formula & symmetry & case & functional & remark & highest optical phonon frequency at Γ [1/cm] & expt. \\
\hline
C$_4$H$_5$N$_3$O$_2$ & P1, triclinic & pressure: 4.5 GPa & rVV10 & without LO-TO splitting & 3185 & - \\
PNi2GaO6 & R3 & - & PBEsol & without LO-TO splitting & 733 & - \\
Ag3AuS2 & R32 & - & SG4 & without LO-TO splitting & 348 & - \\
NaC9H7O7 & P-1 & - & r²SCAN+D3(BJ) & without LO-TO splitting & 3586 & - \\
LiSb$_3$O$_8$ & P2$_1$/c, monoclinic & - & PBEsol & without LO-TO splitting & 781 & - \\
AgZn$_2$InSe$_4$ & Pm, monoclinic & - & SG4 & without LO-TO splitting & 232 & - \\
Al6NP4As & P3m1 & - & SevenNet-l3i5 (machine-learned potential) & without LO-TO splitting & 633 & - \\
IrCo$_6$Pt$_5$ & Cmmm, orthorhombic & - & PBEsol & without LO-TO splitting & 271 & - \\
ordered In$_{0.5}$Al$_{0.5}$P$_{0.5}$As$_{0.5}$ & Pmn2$_1$, orthorhombic & - & MACE-MPA-0 (machine-learned potential) & without LO-TO splitting & 410 & - \\
Cs$_3$TeO$_3$F$_3$ & R3, rhombohedral & - & PBEsol & without LO-TO splitting & 748 & - \\
CoCu$_4$ & P4$_2$/m, tetragonal & - & MACE-MPA-0 (machine-learned potential) & without LO-TO splitting & 239 & - \\
Ba$_6$Zn$_2$AgIn$_3$ & Immm, orthorhombic & - & PET-OMat-S (machine-learned potential) & without LO-TO splitting & 88 & - \\
MgPt$_8$ & I4/mmm, tetragonal & - & MACE-MPA-0 (machine-learned potential) & without LO-TO splitting & 275 & - \\
Ru$_2$Ni & Cmcm, orthorhombic & - & MACE-MPA-0 (machine-learned potential) & without LO-TO splitting & 201 & - \\
Mg$_2$Hf$_4$CN & P-3m1, trigonal & - & PET-OMAD-S (machine-learned potential) & without LO-TO splitting & 622 & - \\
ScPtCu$_2$ & P4/mmm, tetragonal & - & PBEsol & without LO-TO splitting & 253 & - \\
LaNiAl & C2/m, monoclinic & - & SevenNet-l3i5 (machine-learned potential) & without LO-TO splitting & 316 & - \\
YCu$_2$Ga$_2$ & P4/nmm, tetragonal & - & SevenNet-0 (machine-learned potential) & without LO-TO splitting & 229 & - \\
BaRhTeO$_6$ & P312, trigonal & - & MACE-MPA-0 (machine-learned potential) & without LO-TO splitting & 602 & - \\
Sr$_3$IrC$_3$P$_2$N & Pm, monoclinic & - & PBEsol & without LO-TO splitting & 1777 & - \\
VCrCo$_6$ & P-6m2, hexagonal & - & PBEsol & without LO-TO splitting & 322 & - \\
Ca$_3$Ag$_2$Ga & P4/mmm, tetragonal & - & PET-MAD-S 1.6 (machine-learned potential) & without LO-TO splitting & 180 & - \\
Ti5In3 & Cmmm & - & PET-MAD-S 1.6 (machine-learned potential) & without LO-TO splitting & 252 & - \\
Ga$_6$O & R-3m, rhombohedral & - & r2SCAN & without LO-TO splitting & 589 & - \\
Sr$_4$Zr$_4$O$_{11}$ & Amm2, orthorhombic & - & MACE-MPA-0 (machine-learned potential) & without LO-TO splitting & 711 & - \\
CsInI3 & R-3 & - & r2SCAN & without LO-TO splitting & 111 & - \\
KLaSn2O6 & P4/mmm & - & PBEsol & without LO-TO splitting & 732 & - \\
YCoAlGa & Cmc2$_1$, orthorhombic & - & HSE06 & without LO-TO splitting & 317 & - \\
LaLuRu2O6 & R3 & - & SevenNet-0 (machine-learned potential) & doubtful: it relaxed to a cell whose proportions differ from the given one's by over 8%; without LO-TO splitting & 597 & - \\
SiO$_2$ & I4$_1$/amd, tetragonal & - & PBEsol & without LO-TO splitting & 923 & SiO2 (rutile (stishovite), P42/mnm): highest zone-centre phonon = 967 cm⁻¹ (Raman scattering) \\
Ag$_{12}$Ga$_3$Sn & P4/mmm, tetragonal & - & PBEsol & without LO-TO splitting & 167 & - \\
ordered Sn$_{0.5}$Ge$_{0.5}$Ga$_2$Se$_4$ & R3m, rhombohedral & - & MACE-MPA-0 (machine-learned potential) & without LO-TO splitting & 171 & - \\